Simulation summary

| Formula | Symmetry | observed | Method | Bulk modulus K [GPa] |
|---|---|---|---|---|
| hexagonal AgCd | P-6m2 | - | DFT-PBE | 71 |
| tetragonal Ni4ZnAl3 | P4/mmm | - | PET-OMat-S (machine-learned potential) | 155 |
| NaSrIn3P4 | P-43m | - | DFT-PBE | 44 |
| WZ AlAs | - | AlAs (zincblende, F-43m): bulk modulus = 74.4 GPa | DFT (LDA) | 75 |
| tetragonal K4HF3 | P4/mmm | - | PBE+D3 | 25 |
| 1T-TaS2 | P-3m1 | - | PBE+D3(BJ) | 53 |
| L12-ordered Au3Ag | - | - | EAM (force field) | 156 |
| cubic Ni | Fm-3m | bulk modulus = 177 GPa (polycrystal, 293 K, soft) | DFT-PBE | 196 |
| orthorhombic SnSi11 | C222 | - | PET-OMat-S (machine-learned potential) | 90 |
| tetragonal LuSiGeNbO8 | I-4m2 | - | MACE-MPA-0 (machine-learned potential) | 201 |
| monoclinic CsH2PO3Te | Cm | - | MACE-MPA-0 (machine-learned potential) | 19 |
| V2W5N7 | Amm2 | - | DFT-PBE | 357 |
| trigonal Mn2NiS2Se | P3m1 | - | PET-OMat-S (machine-learned potential) | 58 |
| fcc Pd | - | bulk modulus = 180.8 GPa (298 K, isothermal) | DFT-PBE | 169 |
| wurtzite InN | P63mc | bulk modulus = 125.5 GPa (powder, x-ray diffraction in a diamond-anvil cell) | PET-MAD-S 1.6 (machine-learned potential) | 139 |
| rhombohedral SnSi7C8 | R3m | - | PET-OMAD-S (machine-learned potential) | 199 |